First-principles data

We ran DFT-r2SCAN on Co2AlSi2 (P-3m1, trigonal) and found that its cell volume per atom is 12 A^3/atom.
We ran DFT-r2SCAN on TiP-type HfAs and found that its cell volume per atom is 20 A^3/atom.
When Li5NiN2 (P6/mmm, hexagonal) is calculated with DFT-r2SCAN, the cell volume per atom is 11 A^3/atom.
When Sc2Co3Si (P63/mmc, hexagonal) is calculated with DFT-PBEsol, the cell volume per atom is 13 A^3/atom. In the lab, it shows a volume of 13.96 Å³/atom (diffraction).